Task: estimate the DD-r2SCANH result for Sc4InGaN6 in No. 25.
Answer: calculated maximum bandgap in the neighbourhood of the Fermi energy 1.716 eV and calculated E_LUMO − E_HOMO 1.716 eV

Q: What does hybrid DFT (HSE06) give for a neutral interstitial Cu atom in ordered Sn0.125Ge0.25Si0.625 in No. 111 (calculated in a cell of 32 atoms)?
A: The calculated maximum bandgap in the neighbourhood of the Fermi energy is 0.347 eV and the calculated E_LUMO − E_HOMO is 0.000 eV.

Task: estimate the r2SCAN+D3(BJ) result for a neutral vacancy on the O sublattice (4-fold site) in K2Pb2Ge2O7 in No. 147 (calculated in a cell of 26 atoms).
Answer: calculated maximum bandgap in the neighbourhood of the Fermi energy 2.249 eV and calculated E_LUMO − E_HOMO 2.249 eV

Task: estimate the hybrid DFT (HSE06) result for Ba4NiO6 in No. 167.
Answer: calculated maximum bandgap in the neighbourhood of the Fermi energy 2.525 eV and calculated E_LUMO − E_HOMO 2.525 eV

Q: What does HSE06+D3 give for a neutral I vacancy in H4NI in P4/nmm (48-atom cell)?
A: The calculated maximum bandgap in the neighbourhood of the Fermi energy is 3.263 eV, the calculated E_LUMO − E_HOMO is 0.333 eV, the cell spin magnetic moment is 1 μB and the highest spin magnetic moment among all atomic sites is 0.022 μB.

Task: estimate the evGW0@r2SCAN result for ordered Rb0.5K0.5MgH3 in No. 123.
Answer: calculated maximum bandgap in the neighbourhood of the Fermi energy 5.072 eV and calculated E_LUMO − E_HOMO 5.072 eV

Task: estimate the optB88-vdW+U+SOC result for GdTaO4 (gadolinium tantalate) in No. 13.
Answer: calculated maximum bandgap in the neighbourhood of the Fermi energy 3.958 eV and calculated E_LUMO − E_HOMO 3.958 eV

Task: estimate the DFT (PBEsol) result for a Bi-for-Se substitution (site 4 of 5) in a sheet of Ga6Se5S (1-in-15 replacement).
Answer: calculated maximum bandgap in the neighbourhood of the Fermi energy 1.588 eV and calculated E_LUMO − E_HOMO 0.000 eV

Q: What does r2SCANh give for ordered InP0.75As0.25 in No. 24?
A: The calculated maximum bandgap in the neighbourhood of the Fermi energy is 1.225 eV and the calculated E_LUMO − E_HOMO is 1.225 eV.

Q: What does CAM-B3LYP give for a neutral vacancy on the O sublattice in NaRa2O6At in No. 225 (calculated in a cell of 30 atoms) (remark: doubtful)?
A: The calculated maximum bandgap in the neighbourhood of the Fermi energy is 3.914 eV.

Q: What does GW (G0W0@r2SCAN) give for Sn substituting for B in Be2BO3F in R-3c (1 in 6)?
A: The calculated maximum bandgap in the neighbourhood of the Fermi energy is 3.606 eV and the calculated E_LUMO − E_HOMO is 3.573 eV.

Q: What does DD-r2SCANH give for a neutral vacancy on the Se sublattice (next to 1 Cu and 1 Se) in CsCuSe4 in No. 19 (calculated in a cell of 48 atoms)?
A: The calculated maximum bandgap in the neighbourhood of the Fermi energy is 1.371 eV and the calculated E_LUMO − E_HOMO is 1.371 eV.

Task: estimate the r2SCAN+D3(BJ) result for ZrF4 (zirconium fluoride) in No. 141.
Answer: calculated maximum bandgap in the neighbourhood of the Fermi energy 6.523 eV and calculated E_LUMO − E_HOMO 6.523 eV

Q: What does B1WC give for a neutral Sb-on-Bi antisite in SrZnBiSb in C2/m (32-atom cell) (remark: doubtful)?
A: The calculated maximum bandgap in the neighbourhood of the Fermi energy is 0.270 eV and the calculated E_LUMO − E_HOMO is 0.270 eV.

Task: estimate the hybrid DFT (HSE06) result for HgTl4S2 in No. 2.
Answer: calculated maximum bandgap in the neighbourhood of the Fermi energy 1.017 eV and calculated E_LUMO − E_HOMO 1.017 eV

Task: estimate the hybrid DFT (HSE06) result for a Gd-for-La substitution in LaTaO4 (lanthanum tantalate) in No. 36 (1-in-4 replacement).
Answer: calculated maximum bandgap in the neighbourhood of the Fermi energy 4.961 eV, calculated E_LUMO − E_HOMO 4.961 eV, cell spin magnetic moment 7 μB and highest spin magnetic moment among all atomic sites 6.926 μB

Q: What does hybrid DFT (HSE06) give for a Zn-for-Mg substitution (next to 3 Se and 1 Te) in Mg2Cd4Se5Te in No. 156 (1-in-8 replacement)?
A: The calculated maximum bandgap in the neighbourhood of the Fermi energy is 1.123 eV and the calculated E_LUMO − E_HOMO is 1.123 eV.

Q: What does r2SCAN+D3(BJ)-ATM give for CaC2N2S2 in C2/c?
A: The calculated maximum bandgap in the neighbourhood of the Fermi energy is 3.818 eV and the calculated E_LUMO − E_HOMO is 3.818 eV.

Task: estimate the r2SCAN+D4+SOC result for ordered Cd0.8Hg0.2S0.4Se0.6 in No. 1.
Answer: calculated maximum bandgap in the neighbourhood of the Fermi energy 0.730 eV and calculated E_LUMO − E_HOMO 0.730 eV

Task: estimate the DSH result for a neutral vacancy on the Sb sublattice in Sr2LaSbO6 in No. 14 (calculated in a cell of 40 atoms).
Answer: calculated maximum bandgap in the neighbourhood of the Fermi energy 1.817 eV, calculated E_LUMO − E_HOMO 0.000 eV, cell spin magnetic moment 5 μB and highest spin magnetic moment among all atomic sites 0.884 μB

Task: estimate the DD-r2SCANH result for Br substituting for N in CuBC4N4 in P-43m (1 in 16).
Answer: calculated maximum bandgap in the neighbourhood of the Fermi energy 4.082 eV and calculated E_LUMO − E_HOMO 4.082 eV

Task: estimate the hybrid DFT (HSE06) result for Lu substituting for Ru in FeSi-type RuSi in P213 (1 in 16).
Answer: calculated maximum bandgap in the neighbourhood of the Fermi energy 0.285 eV and calculated E_LUMO − E_HOMO 0.000 eV
As measured, undoped RuSi (P213) has a band gap of 0.31 eV (activated resistivity).

Task: estimate the HSEsol result for a neutral Li antisite on the As site in Li2BaAs2 in No. 139 (calculated in a cell of 45 atoms).
Answer: calculated maximum bandgap in the neighbourhood of the Fermi energy 0.347 eV and calculated E_LUMO − E_HOMO 0.347 eV

Q: What does hybrid DFT (HSE06) give for YSc4In3N8 in No. 12?
A: The calculated maximum bandgap in the neighbourhood of the Fermi energy is 2.129 eV and the calculated E_LUMO − E_HOMO is 2.129 eV.

Task: estimate the hybrid DFT (HSE06) result for a Cl-for-S substitution in Hg2ZnSTe2 in No. 119 (1-in-5 replacement).
Answer: calculated maximum bandgap in the neighbourhood of the Fermi energy 0.566 eV and calculated E_LUMO − E_HOMO 0.000 eV

Task: estimate the DFT (r2SCAN) result for a Zn-for-Al substitution (site 1 of 5) in ordered In0.125Ga0.25Al0.625As in No. 8 (1-in-10 replacement).
Answer: calculated maximum bandgap in the neighbourhood of the Fermi energy 1.381 eV and calculated E_LUMO − E_HOMO 0.000 eV

Q: What does LAK give for a Be-for-Bi substitution in Bi2O2Se (bismuth oxyselenide) in No. 139 (1-in-10 replacement)?
A: The calculated maximum bandgap in the neighbourhood of the Fermi energy is 1.494 eV and the calculated E_LUMO − E_HOMO is 0.000 eV.

Q: What does r2SCANh+SOC give for a neutral vacancy on the S sublattice (site 2 of 3) in Sn3PtS7Te in No. 160 (calculated in a cell of 24 atoms)?
A: The calculated maximum bandgap in the neighbourhood of the Fermi energy is 1.277 eV and the calculated E_LUMO − E_HOMO is 1.277 eV.

Task: estimate the hybrid DFT (HSE06) result for a Ni-for-Mn substitution in MnBiAsO5 in No. 2 (1-in-4 replacement).
Answer: calculated maximum bandgap in the neighbourhood of the Fermi energy 3.701 eV, calculated E_LUMO − E_HOMO 3.701 eV, cell spin magnetic moment 3 μB and highest spin magnetic moment among all atomic sites 4.404 μB

Task: estimate the DFT-LDA result for Be2ZnSe3 in No. 9.
Answer: calculated maximum bandgap in the neighbourhood of the Fermi energy 2.716 eV and calculated E_LUMO − E_HOMO 2.716 eV

Task: estimate the DD-RSH-CAM result for BaZrO3 (BZO) in No. 140.
Answer: calculated maximum bandgap in the neighbourhood of the Fermi energy 6.027 eV and calculated E_LUMO − E_HOMO 6.027 eV
Measurements on BaZrO3 (Pm-3m) find a band gap of 5.1 eV (powder, UV-vis diffuse reflectance).

Task: estimate the DD-RSH-CAM result for a P-for-O substitution (site 2 of 3) in CsLi2H3O3 in No. 11 (4.17% P doping) (remark: doubtful).
Answer: calculated maximum bandgap in the neighbourhood of the Fermi energy 3.985 eV